First-principles data

With PET-OMat-S (machine-learned potential), we obtain for a (100) slab of CrNi$_{3}$ intermetallic in I4/mmm (6.9 Å thick) (remark: not the ground state) a surface formation energy of 2.61 J/m².
Calculations on ordered GaSb$_{0.75}$As$_{0.25}$ in P$\bar{4}$3m with GGA-PBE yield a longitudinal sound velocity v$_{l}$ (polycrystalline) of 4.128 km s⁻¹, a transverse wave speed c$_{T}$ in a polycrystalline solid of 2.428 km s⁻¹ and a Debye characteristic temperature from elastic data of 262.6 K.
In experiments on TiO2 (anatase, I41/amd), the mean surface energy is 0.7 J/m². With LDA+U, we obtain for the (110) surface of anatase TiO2 in I41/amd (4.0 Å film) (remark: doubtful: it includes the strain energy of another functional's geometry) a surface formation energy of 2.02 J/m².
With GGA-PBE, we obtain for MnCoPd$_{2}$ intermetallic in Pmmm a ν$_{H}$ of 0.306, a longitudinal sound velocity v$_{l}$ (polycrystalline) of 5.053 km s⁻¹, a transverse wave speed c$_{T}$ in a polycrystalline solid of 2.669 km s⁻¹ and a Debye characteristic temperature from elastic data of 367.8 K.
Calculations on ordered Cd$_{0.25}$Hg$_{0.25}$Zn$_{0.5}$S in R3m with MACE-MPA-0 (machine-learned potential) yield a C44 of 18.56 GPa and a ν$_{H}$ of 0.332.
With GGA-PBEsol, we obtain for a (101) slab of γ-CuTi (8.3 Å thick) a DOS within ~0.2 eV of E$_{F}$ of 1.046 states/eV per atom.
Calculations on As incorporated on the Si sublattice (site 5 of 11) in lead silicide PbSi$_{11}$ in P3m1 (1 out of 44) with GGA-PBEsol yield a lattice parameter along the a axis of 3.908 angstrom, a unit-cell parameter c of 19.33 angstrom, an average of the 4 shortest interatomic distances from the doping site of 2.448 angstrom and a ΔV$_{atom}$/V$_{atom}$ of 0.092 %.
With GGA-PBE, we obtain for the neutral Ge vacancy in A15 Ta$_{3}$Ge (in the tantalum-rich limit, using a cell of 32 atoms) a formation enthalpy of 3.71 eV.
Calculations on a neutral Sr interstitial in SrZn13 in Fm-3c (28-atom cell, Zn-rich) with GGA-PBEsol yield a formation enthalpy of 7.25 eV.
Calculations on the (101) surface of tetragonal NaGaTe2 in I4/mcm, tetragonal (13.0 Å thin film) with r2SCAN meta-GGA yield a calculated lowest direct bandgap of 1.185 eV.
Calculations on the platinum palladium telluride PtPdTe$_{4}$ in P2$_{1}$/c with GGA-PBEsol yield a lattice parameter along the a axis of 6.598 angstrom, a lattice parameter b of 6.587 angstrom, a unit-cell parameter c of 6.567 angstrom, a theoretical density of 9.449 g cm⁻³, a mean nearest-neighbour (NN) spacing of 2.705 angstrom and a conventional unit cell angle β of 90.84 deg.
With MACE-MPA-0 (machine-learned potential), we obtain for a (0001) slab of trigonal Te (4.0 Å thick) (remark: doubtful) a surface formation energy of 0.32 J/m².
With r2SCAN meta-GGA, we obtain for In2AlGaO6 in R3 a mean atomic volume of 10.6 Å³/atom.
Experiment gives RhFe (Pm-3m) a volume of 13.41 Å³/atom (diffraction). Calculations on CsCl-type RhFe with GGA-PBE yield a mean atomic volume of 13.6 Å³/atom.
With GGA-PBE, we obtain for ZnSiN$_{2}$ in R3m a mean atomic volume of 10.8 Å³/atom.
Calculations on the (111) surface of IrSn2 in Fm-3m (14.7 Å film) with DFT-LDA yield a work function Φ of 4.43 eV.
With revPBE+D3(BJ), we obtain for a 2D slab of indium sulfide InS in R3m (4-layer-thick film) (remark: doubtful) an electron affinity of 4.92 eV.
With GGA-PBE, we obtain for WVGe$_{2}$Si$_{2}$ in Amm2 a DOS within ~0.4 eV of E$_{F}$ of 0.352 states/eV per atom.
With revTPSS, we obtain for In incorporated on the Re sublattice in ReMoS$_{2}$Te$_{2}$ in Imm2 (1 out of 4) (remark: doubtful: it includes the strain energy of another functional's geometry) a substitution energy E$_{sub}$ of 1.39 eV.
Calculations on the (10-10) surface of Pt2Si in P-62m (5.6 Å film) with r2SCAN meta-GGA yield a DOS within ~0.2 eV of E$_{F}$ of 0.372 states/eV per atom.
Calculations on the palladium tantalum niobium selenide PdTaNbSe$_{6}$ in Cm with r2SCAN meta-GGA yield a calculated E$_{gap}$ of 0.00 eV.
Calculations on a (110) slab of aluminum nitride AlN in F$\bar{4}$3m (13.9 Å thick) with r2SCAN+rVV10 yield a surface formation energy of 2.72 J/m².
With GGA-PBEsol, we obtain for Ga incorporated on the Pt sublattice in geversite (PtSb$_{2}$) (1 out of 8) a DOS within ~0.4 eV of E$_{F}$ of 0.302 states/eV per atom.
With r2SCAN meta-GGA, we obtain for Ge substituting for Sb in CsRbAgSbCl6 in F-43m (1 in 4) a lattice parameter along the a axis of 10.56 angstrom and a ΔV$_{atom}$/V$_{atom}$ of -2.574 %.
With PET-OMAD-S (machine-learned potential), we obtain for Ga$_{2}$InP$_{2}$As in P3m1 a C44 of 29.86 GPa, a ν$_{H}$ of 0.282 and a hardness (Vickers, empirical estimate) of 5.247 GPa.
With GGA-PBE, we obtain for In$_{2}$Mg$_{3}$SiO$_{8}$ in Cm a mean atomic volume of 11.7 Å³/atom.
With DFT-LDA, we obtain for the scandium sulfide ScS in Immm ((110) biaxial strain, ε$_{∥}$ = -0.75%) a DOS within ~0.4 eV of E$_{F}$ of 0.506 states/eV per atom.
With MACE-MPA-0 (machine-learned potential), we obtain for ordered NaBr$_{0.25}$Cl$_{0.75}$ in Pm$\bar{3}$m a mean atomic volume of 24.5 Å³/atom.
With r2SCAN meta-GGA, we obtain for Mg$_{3}$Au intermetallic in P6$_{3}$/mmc ((0001) biaxial strain, ε$_{∥}$ = -0.8%) a DOS within ~0.4 eV of E$_{F}$ of 0.284 states/eV per atom.
Calculations on Ga$_{2}$ScPO$_{7}$ in Cm with DFT-LDA yield a CBM effective mass of 0.46 mₑ.
Calculations on a (101) slab of Zr$_{2}$Fe intermetallic in I4/mcm (10.4 Å thick) with GGA-PBEsol yield a mean nearest-neighbour (NN) spacing of 2.540 angstrom, a vertical distance between the film's topmost and bottommost nuclei of 8.808 angstrom and a shortest nearest-neighbor distance of 2.484 angstrom.
With LAK, we obtain for a (11$\bar{2}$0) slab of B$_{2}$NP in R3m (8.7 Å thick) (remark: doubtful: it includes the strain energy of another functional's geometry) a surface formation energy of 0.38 J/m².